Calculated properties

Crystal  Space group  System  Functional  Remark  Result  experimental value
TaNbAl6  P4/mmm  -0.5% biaxial strain in the (001) plane  DFT-PBEsol  -  a-axis length 3.807 Å; cell length c 8.552 Å; density 5.838 g/cc; ⟨dNN⟩ 2.692 Å; shortest Al–neighbor distance in the first coordination shell 2.692 Å; longest Al–X distance (X = first-shell neighbor) 2.866 Å  -
ω-Nb  P6/mmm  -  DFT-r2SCAN  -  volume 18 Å3/atom  Nb (Im-3m): volume 18.07 Å³/atom (diffraction)
AuCuSn8  C222  -  DFT-r2SCAN  doubtful  mean density of states in a window of roughly ±0.2 eV centred on EF 0.423 states/eV per atom  -
CuIn  R-3m  same cell size and shape as AuIn  DFT-PBEsol  -  mean density of states in a window of roughly ±0.2 eV centred on EF 0.428 states/eV per atom; Fermi velocity averaged over the Fermi surface 11.55 10⁵ m/s  -
ZnHgS2  P-4m2  -  PET-MAD-S 1.6+D3(BJ) (machine-learned potential)  without LO-TO splitting  maximum zone-center phonon frequency (no LO-TO splitting) 306 1/cm  -
RbYF4  R-3m  -  DFT-PBE  -  volume 18 Å3/atom  -
AlKO4Si  P31c  -  PBE0@PBE  -  calculated Eg^dir 7.133 eV  -
CoFeNiPt  Pmmm  (001) in-plane biaxial strain of +1%  DFT-PBEsol  -  net magnetization 1.4 μB/atom  unstrained Fe0.25Co0.25Ni0.25Pt0.25 (alloy, Fm-3m): saturation moment per atom 1.456 μB (50 K, isothermal magnetization curve)
ordered Hf0.5Zr0.5O2  Pban  -  DFT-PBE  doubtful  hole effective mass (harmonic mean over directions) 1.823 m₀  -
zincblende CdS  F-43m  -  DFT-HSE06  -  calculated Eg^dir 1.856 eV  band gap 2.4 eV (zincblende, 300 K, direct)
Sb4Si3  Fd-3m  -  DFT-PBE  -  enthalpy of formation 0.4 eV atom⁻¹  -
C5CrTa4  R-3m  (10-10) in-plane biaxial strain of -0.5%  DFT-PBEsol  -  a-axis length 3.129 Å; cell length c 37.04 Å; density 13.32 g/cc; ⟨dNN⟩ 2.168 Å; shortest C–neighbor distance in the first coordination shell 2.095 Å; longest C–X distance (X = first-shell neighbor) 2.233 Å  -
As2Li5MoN  P4/mmm  -  DFT-r2SCAN  -  elastic stiffness constant C33 288.4 GPa; elastic stiffness constant C44 57.11 GPa; VRH Poisson's ratio 0.221; vL (polycrystal) 6.025 km/s; vt (polycrystal) 3.604 km/s; Debye temperature from elastic wave velocities 498.6 K  -
GaMgO4Sc  R3m  -  DFT (LDA)  -  hole effective mass (harmonic mean over directions) 1.400 m₀  -
ordered Sn0.25Ge0.75Se  C2/m  -  B3LYP  -  calculated Eg^dir 0.212 eV  -
Al2O6SrZr  Imm2  -  RPBE  -  me* 1.25 m₀  -